pyrite-type SnO2 [Pa-3] by rigid-ion Morse (force field) => volume 11.1 Å³/atom [lab value: SnO2 (P42/mnm): volume 11.92 Å³/atom (diffraction)]
Ga2TeSe [R3m], sheet, number of layers: 2 by PBEsol+D3 (remark: doubtful) => electron affinity 3.69 eV